DFT results

In2NP in R3m
functional: DFT-PBEsol
volume: 20.2 Å³/atom

Ga2Sb2NP3 in P3m1
functional: DFT-PBEsol
volume: 21.5 Å³/atom

TaMoN (tantalum molybdenum nitride) in P4/nmm, no. 129
functional: PET-OMAD-S (machine-learned potential)
volume: 12.1 Å³/atom
experimental value: volume 12.34 Å³/atom (diffraction)

NbS2 (niobium sulfide) in R-3m, no. 166, +3% uniaxial strain along [1-100]
functional: HSE06+D3(BJ)
volume: 18.7 Å³/atom

ordered PbGeS0.5Se1.5 in I4/mmm, no. 139, at 4 GPa
functional: DFT (LDA)
volume: 22.6 Å³/atom

TiRuAl intermetallic in Amm2, no. 38, +1.5% uniaxial strain along [001]
functional: rev-vdW-DF2
volume: 15.5 Å³/atom

FeCoAl2 intermetallic in I4/mmm, no. 139
functional: r2SCAN+rVV10
volume: 11.3 Å³/atom

Ca3LaRh4Sn8 intermetallic in Cm, no. 8, at 2 GPa
functional: DFT-r2SCAN
volume: 22.0 Å³/atom

C6H18Cr2N12 in R-3, -1.6% uniaxial strain along [1-100]
functional: r2SCAN+rVV10
volume: 9.9 Å³/atom

Hf3TiO8 in R-3m, at 15 GPa
functional: DFT-r2SCAN
volume: 9.8 Å³/atom

BaLi4GeSi2 in P4/mmm, no. 123
functional: DFT-PBEsol
volume: 21.2 Å³/atom

TlSbF6 in R-3, no. 148
functional: TM
volume: 15.1 Å³/atom

Zn2InSb2 (zinc indium antimonide) in I4/mmm, no. 139
functional: DFT-HSE06
volume: 25.5 Å³/atom

MoZn2 in Cmcm
functional: DFT-r2SCAN
volume: 14.5 Å³/atom

WAlO4 in C2/m, +1% biaxial strain in the (100) plane
functional: PET-MAD-S 1.6+D3(BJ) (machine-learned potential)
volume: 9.9 Å³/atom
experimental value: unstrained WAlO4 (C2/m): volume 9.78 Å³/atom (diffraction)

MoPt3 in Pm-3m, +0.75% biaxial strain in the (001) plane
functional: SevenNet-0 (machine-learned potential)
volume: 15.8 Å³/atom

Cr5Ga2C3 (chromium gallium carbide) in R-3m, no. 166, at 8 GPa
functional: PET-OMat-S (machine-learned potential)
volume: 10.3 Å³/atom

Ba3NiO4 (barium nickel oxide) in R-3c, no. 167
functional: DFT-PBEsol
volume: 17.8 Å³/atom

Hf4N3 (hafnium nitride) in R-3m, no. 166, +1.5% biaxial strain in the (0001) plane
functional: DFT-r2SCAN
volume: 13.4 Å³/atom

Mn2Cu2N (manganese copper nitride) in P4/mmm, no. 123
functional: DFT (LDA)
volume: 10.8 Å³/atom

TiNi6Bi intermetallic in P4/mmm, no. 123
functional: MACE-MPA-0 (machine-learned potential)
volume: 12.9 Å³/atom

ordered In0.2Ga0.8P0.4As0.6 in Imm2, no. 44, -3% uniaxial strain along [010]
functional: DFT-r2SCAN
volume: 22.3 Å³/atom

ordered InSe0.5S0.5 in R3m, no. 160
functional: r2SCAN+rVV10
volume: 27.9 Å³/atom

KVCl6 (potassium vanadium chloride) in F-43m, no. 216, +2% uniaxial strain along [111]
functional: DFT-PBEsol
volume: 27.7 Å³/atom

Sr4WSnO8 (strontium tungsten tin oxide) in P4/mmm, no. 123
functional: SCAN
volume: 14.4 Å³/atom

In3Ga4P3Sb4 in R3m, no. 160, +0.75% uniaxial strain along [0001]
functional: DFT-PBEsol
volume: 27.4 Å³/atom

Y2PbSi (yttrium lead silicide) in Amm2, no. 38
functional: WC
volume: 24.8 Å³/atom

BaPbTi2O6 (barium lead titanium oxide) in Amm2, no. 38, +2.4% uniaxial strain along [010]
functional: BLYP
volume: 14.4 Å³/atom

Ti3Mo2C2N3 in R3m, no. 160, at 8 GPa
functional: DFT-PBEsol
volume: 9.5 Å³/atom

CuGaTeS in Cc, no. 9, +2% biaxial strain in the (001) plane
functional: DFT-PBEsol
volume: 22.5 Å³/atom

Ge3ZnS3Se in R3m, no. 160
functional: PET-OMat-S (machine-learned potential)
remark: doubtful: it relaxed to a cell whose proportions differ from the given one's by over 8%
volume: 22.2 Å³/atom

In2Al5Sb6As in R3m, no. 160, -3% biaxial strain in the (0001) plane
functional: PET-MAD-S 1.6 (machine-learned potential)
volume: 28.8 Å³/atom